MACE-MPA-0 (machine-learned potential) predicts that SnLa2CaO6 (P2_1/c, monoclinic) has a G_VRH of 57.61 GPa and a Young's modulus E in the Hill approximation of 149.6 GPa.
LDA predicts that HgMg4Te5 (Imm2, orthorhombic) (remark: doubtful: the cell isn't fully relaxed) has a G_VRH of 13.09 GPa, a Young's modulus E in the Hill approximation of 35.26 GPa, a Poisson's ratio ν_H in the Hill approximation of 0.347, a v_L (polycrystal) of 3.459 km/s and a polycrystalline transverse sound velocity of 1.673 km/s.
PET-MAD-S 1.6 (machine-learned potential) gives Ti3Nb2Al11 (P4mm) a G_VRH of 68.37 GPa, a Young's modulus E in the Hill approximation of 169.5 GPa, an elastic tensor component C11 of 166.0 GPa, an elastic tensor component C12 of 90.95 GPa, an elastic tensor component C13 of 70.14 GPa and an elastic tensor component C33 of 181.5 GPa.
EAM (force field) gives face-centered cubic palladium a G_VRH of 49.38 GPa, a Young's modulus E in the Hill approximation of 136.6 GPa, an elastic tensor component C11 of 232.8 GPa, an elastic tensor component C12 of 175.7 GPa, an elastic tensor component C44 of 71.29 GPa and a Poisson's ratio ν_H in the Hill approximation of 0.383. As measured, it has a shear modulus of 48.3 GPa, a Young's modulus of 112 GPa, a C11 of 227.1 GPa (cubic, single crystal), a C12 of 176.04 GPa (single crystal, 300 K), a C44 of 71.73 GPa (fcc, single crystal, 300 K, adiabatic) and a Poisson's ratio of 0.39 (polycrystal, 295 K).